{"compound": "MnO", "space_group": "P42/mnm, tetragonal", "method": "r²SCAN+U", "volume [Å³/atom]": 14, "observed": "MnO (Fm-3m): volume 10.98 Å³/atom (diffraction)"}
{"compound": "PbMnTeO6", "space_group": "P312, trigonal", "method": "r2SCAN", "energy of formation [eV/atom]": -1.5}